DFT results

compound & space group & case & functional & calculated band gap [eV] & measured \\
\hline
Cr3Si-type Nb3Si & - & +2.4% uniaxial strain parallel to [001] & LDA & 0.00 & unstrained Nb3Si (Pm-3n): band gap 0 eV (a metal, no gap) \\
La2Pt3Ag3 & No. 38 & - & r2SCAN & 0.00 & - \\
ScCu2Co & No. 123 & - & LDA & 0.00 & - \\
Ga4Al2As3P3 & No. 156 & - & HSE06 & 1.93 & - \\